Computed values

Compound	Space group	System	Method	Atomic volume [Å³ per atom]	measured
strontium pentafluoroaluminate (SrAlF5)	Pnma, no. 62	-	DFT (r2SCAN)	15	SrAlF5 (P21/c): volume = 12.76 Å³/atom (295 K, diffraction)
GeCH6	Cmc21, no. 36	-	r²SCAN+D4	12	-
RuVP	Pnma, no. 62	no spin	DFT (r2SCAN)	13	-
1T-manganese(IV) oxide	-	-	r²SCAN+U	11	MnO2 (P42/mnm): volume = 9.24 Å³/atom (diffraction)
PbAgF8	P-1, no. 2	-	hybrid DFT (HSE06)	17	-
PbLiF3	R-3, no. 148	-	rev-vdW-DF2	14	-
BaSrZrTiO6	P4/nmm	-	hybrid DFT (HSE06)	13	-
HgHo3N	Cmcm, no. 63	-	DFT (r2SCAN)	22	-
AgCs2BSe4	P-1, no. 2	-	r²SCAN+rVV10	31	-
Tl7Sb6S13	R-3, no. 148	-	DFT (r2SCAN)	27	-
Nb5Cu2Li2S10	Cm, no. 8	no spin	r²SCAN+rVV10	17	-
Fe(OH)3	P63	-	r²SCAN+rVV10	7	-
CrFe3Sr4O8	I4/mmm, no. 139	-	DFT (r2SCAN)	14	-
Pd2MnF6	Aea2, no. 41	-	r²SCAN+U	13	-
Ca2Mg(PO4)2·2H2O	P-1, no. 2	-	r²SCAN+rVV10	10	volume = 9.77 Å³/atom (diffraction)
CrIBr2	P1, no. 1	-	r²SCAN+rVV10	29	-